| crystal | symmetry | system | method | result | measured |
|---|---|---|---|---|---|
| chalcopyrite silver thiogallate | - | - | BEEF-vdW | lattice constant a 5.866 Å; lattice constant c 10.566 Å | a = 5.75 Å (chalcopyrite, 300 K) |
| K2NiF4-type Ba<sub>2</sub>ZrS<sub>4</sub> | - | after r2SCAN+rVV10 structural relaxation | an optimally tuned hybrid with spin-orbit coupling | theoretical band gap 1.75 eV | - |
| C15 YFe2 | Fd-3m | - | revPBE+D3 | lattice constant a 7.160 Å | a = 7.355 Å (MgCu2 type) |
| K<sub>3</sub>Ta<sub>2</sub>AsS<sub>11</sub> | No. 9 | - | vdW-DF2 | lattice constant a 14.814 Å; lattice constant b 12.816 Å; lattice constant c 9.841 Å; cell angle β 100.67 degrees | - |
| zinc blende indium arsenide | No. 216 | - | HSEsol | volume 27.7 Å³/atom | volume = 27.79 Å³/atom (diffraction) |
| GaNb4S8 | F-43m | on the r2SCAN structure | r²SCAN+DMFT at 600 K with a fixed double counting, paramagnetic | theoretical band gap 0.00 eV | band gap = 0.13 eV (cubic lacunar spinel, single crystal, 300 K, infrared reflectivity) |
| pyrite-type platinum diantimonide | - | - | RPBE | formation energy -0.45 eV/atom | formation enthalpy = -159.6 kJ/mol (powder, high-temperature direct synthesis calorimetry) |
| La3Ni | Pnma | - | r²SCAN+D3 | formation energy -0.16 eV/atom | formation enthalpy = -52.1 kJ/mol |
| kesterite copper zinc germanium sulfide | No. 82 | - | r²SCAN0 | volume 18.6 Å³/atom | - |
| monoclinic CuO | C2/c | - | DFT-PBEsol | volume 10.7 Å³/atom | volume = 10.13 Å³/atom (diffraction) |
| CuAl2-type diiron boride | - | - | revPBE | magnetic moment 1.29 μB/atom | saturation moment per atom = 1.27 μB (CuAl2 type) |
| Cd4P2I3 | Pbca | - | PBE+D3 | formation energy -0.33 eV/atom | - |